* HfZrO4 in I-4m2: DFT (LDA) (remark: doubtful) density ρ 6.727 g/cc
* Co3Li4MnO8 in R-3m, rhombohedral, -3% biaxial strain in the (0001) plane: DFT-PBE highest spin magnetic moment among all atomic sites 1.922 Bohr magnetons, strain energy E_s 18.83 meV/atom, mean in-plane normal stress in the tension-positive convention -12.44 GPa
* B5Nb2Ta8 in C2/m, monoclinic: SevenNet-0 (machine-learned potential) (remark: without LO-TO splitting) highest phonon wavenumber at q = 0 (without LO–TO splitting) 558 cm-1
* MoS2Se2Ta in P-6m2, hexagonal: r2SCAN+D3(BJ) theoretical energy gap 0.00 eV
* GaLuO3 in P6_3/mmc, hexagonal, +1% biaxial strain in the (0001) plane: DFT-PBEsol lowest optical phonon frequency at Γ (imaginary shown as negative) 62.63 cm-1
* trigonal selenium in P3_221, trigonal: PBEsol+D3(BJ) hole effective mass (harmonic mean over directions) 0.204 m_0; vs observed: hole mass = 1.4 m_e (trigonal, density-of-states)
* marcasite iron disulfide in Pnnm, orthorhombic: DFT-r2SCAN theoretical direct gap E_g,dir 1.664 eV
* SnCuO2, sheet: DFT-PBE unit-cell parameter a 3.844 Å, average nearest-neighbor distance ⟨d_NN⟩ 2.031 Å, vertical distance between the top and bottom atoms 1.546 Å
* Al3NiRh in P3m1, trigonal: DFT-PBE DOS within ~0.2 eV of E_F 0.408 states/eV per atom
* Cd3SSe2 in Cm, monoclinic, -1.5% uniaxial strain along [001], other dimensions held: MACE-MPA-0 (machine-learned potential) strain energy E_s 1.532 meV/atom, tension-positive uniaxial stress -1.142 GPa
* orthorhombic silicon diselenide, +1% biaxial strain in the (100) plane: DFT (LDA) hole effective mass (harmonic mean over directions) 1.111 m_0, strain energy E_s 1.046 meV/atom, mean in-plane normal stress in the tension-positive convention 0.629 GPa
* GaInO3 in Cm, monoclinic, -1.6% uniaxial strain along [001]: DFT-r2SCAN hole effective mass (harmonic mean over directions) 1.857 m_0, strain energy E_s 1.445 meV/atom, tension-positive uniaxial stress -2.313 GPa
* rocksalt hafnium nitride: MACE-MPA-0 (machine-learned potential) modulus of rigidity (Hill average) 128.6 GPa, E_VRH 335.1 GPa, C11 505.8 GPa, C12 172.3 GPa, C44 108.0 GPa, Poisson's ratio from the Hill-averaged bulk and shear moduli 0.303; vs observed: shear modulus = 141 GPa (isotropic average), Young's modulus = 464 GPa (NaCl type), C11 = 679 GPa (295 K, neutron scattering), C12 = 119 GPa (rock salt), C44 = 150 GPa (rock salt), Poisson's ratio = 0.25 (cubic)
* Mo2GaC MAX phase in P63/mmc: rVV10 enthalpy of formation -0.09 eV/atom
* PtNiGeSi in P21/m, +1.5% uniaxial strain along [010]: DFT-r2SCAN volume per atom 14.3 Å3/atom
* MnNaO3Tl2 in P4_2/mnm, tetragonal: PBE+U magnetization M 0.00 μ_B/atom